First-principles data

Q: What does DFT (LDA) give for ordered Hf0.5Ti0.5MoN in Pm (+2.25% [001]/[010] shear strain)?
A: The theoretical E_gap is 0.00 eV.

Q: What does DFT-HSE06 give for Ga3AlBAs5 in R3m?
A: The theoretical E_gap is 0.66 eV.

Task: estimate the OFR2 result for Cu8Ga in I4/mmm.
Answer: theoretical E_gap 0.00 eV

Q: What does HSE12+SOC give for Mo4C3 in R-3m?
A: The theoretical E_gap is 0.00 eV.

Q: What does DFT-r2SCAN give for Zr2NiSi2 in Immm?
A: The theoretical E_gap is 0.00 eV.

Q: What does DFT (LDA) give for ScGaN2 in P3m1 (at 1.5 GPa)?
A: The theoretical E_gap is 2.20 eV.

Q: What does PBEsol+DMFT give for ReFe in Pmma?
A: The theoretical E_gap is 0.00 eV.

Task: estimate the HSE06+D3 result for TeAsI in P3m1.
Answer: theoretical E_gap 1.45 eV

Task: estimate the DFT (LDA) result for Ba3MnSb2O6 in P-3m1 (under 9 GPa pressure).
Answer: theoretical E_gap 0.00 eV

Q: What does DFT-HSE06 give for TiNb5Ga2C2 in Amm2 (on the lattice of Zr5TiGa2C2)?
A: The theoretical E_gap is 0.00 eV.

Task: estimate the HSEsol+SOC result for Ba2Si3O8 in P21 (-1.5% biaxial strain in the (001) plane).
Answer: theoretical E_gap 6.23 eV

Task: estimate the HSEsol result for C4H12Br4FeAs in F-43m (under 3 GPa pressure).
Answer: theoretical E_gap 2.85 eV

Task: estimate the PBEsol+DMFT result for CoNi4Cu3 in P2/m ((001) plane strained biaxially by +2%).
Answer: theoretical E_gap 0.00 eV

Measurements on PbS (Fm-3m) find a band gap of 0.4 eV (298 K).
Task: estimate the GW (G₀W₀@PBE) result for galena (lead monosulfide).
Answer: theoretical E_gap 0.76 eV

In experiments on unstrained HgSe (F-43m), the band gap is 0.0 eV (zero-gap material).
Q: What does r2SCAN+D3(BJ) give for cinnabar-type mercury(II) selenide in P3_221 (+1.2% [11-20]/[1-100] shear strain) (remark: doubtful: two programs disagree under rev-vdW-DF2)?
A: The theoretical E_gap is 1.04 eV.

Task: estimate the DFT-HSE06 result for Ga2Sb4P5As in P3m1.
Answer: theoretical E_gap 0.00 eV

Experiment gives unstrained NbTe2 (C2/m) a band gap of 0 eV (a metal, no gap).
Task: estimate the DFT-r2SCAN result for niobium(IV) telluride (NbTe2) in P6_3/mmc ((0001) plane strained biaxially by +1%).
Answer: theoretical E_gap 0.00 eV

Task: estimate the optB86b-vdW result for TaNbPdS6 in Cm.
Answer: theoretical E_gap 0.00 eV

Q: What does DFT-HSE06 give for SrSn3Ti4O12 in Amm2 (-1.5% axial strain along [010] at fixed cross-section)?
A: The theoretical E_gap is 2.33 eV.

Q: What does TM give for Mg2CdBN3 in P63/mmc (on the lattice of Mg2ZnBN3)?
A: The theoretical E_gap is 0.00 eV.

Q: What does HSE12s give for WMo5N3 in P3m1?
A: The theoretical E_gap is 0.00 eV.

Q: What does PBEsol0 give for InSbS3 in Cmc2_1 (same cell size and shape as InSbSe3)?
A: The theoretical E_gap is 1.83 eV.

Task: estimate the DFT-PBEsol result for SrGaTaO5 in C2/c (+1.5% strain applied along the [010] axis).
Answer: theoretical E_gap 3.49 eV

Task: estimate the BEEF-vdW result for Hf4NiSb in P4/mcc.
Answer: theoretical E_gap 0.00 eV

Task: estimate the evGW@r2SCAN result for ordered Cd0.25Hg0.25Zn0.5S in Pm (same cell size and shape as CdHgZn2Se4).
Answer: theoretical E_gap 1.81 eV

Task: estimate the HSE06+D3(BJ) result for ordered Hf0.8Zr0.2S1.6Te0.4 in C2/m.
Answer: theoretical E_gap 0.41 eV

Q: What does HISS give for CsIBr in C2/m (C2/m order with 100% unlike pairs)?
A: The theoretical E_gap is 3.29 eV.

Q: What does DFT-r2SCAN give for Al5P2AsSb2 in Imm2 (at 3 GPa)?
A: The theoretical E_gap is 1.19 eV.

Q: What does DFT-HSE06 give for Sr2AgAuO4 in C2/m?
A: The theoretical E_gap is 2.73 eV.

Q: What does SCAN give for PdNi2B in Cmcm ((001) plane strained biaxially by +1%)?
A: The theoretical E_gap is 0.00 eV.

Task: estimate the LDA (VWN) result for ordered PbSnSe0.5S1.5 in Cmmm.
Answer: theoretical E_gap 0.00 eV

Q: What does DFT (LDA) give for InB2N3 in P6_3/m?
A: The theoretical E_gap is 1.88 eV.